DFT results

Within PBEsol, rhombohedral KCaHS (R3m) is found to have a calculated bandgap energy of 3.1 eV.

Experiment gives CdAl2S4 (I-4) a band gap of 3.82 eV (single crystal, 295 K, transmittance and reflectance). Within G0W0 with spin-orbit coupling, spinel CdAl2S4 (Fd-3m) is found to have a calculated bandgap energy of 4.1 eV.

Within HSE06+D3, AuS3O9F3 (P21/c) is found to have a calculated bandgap energy of 3.4 eV.

trigonal Al2Ti3Si2O13 (P312) was studied in DD-RSH-CAM, where its calculated bandgap energy equals 6.1 eV.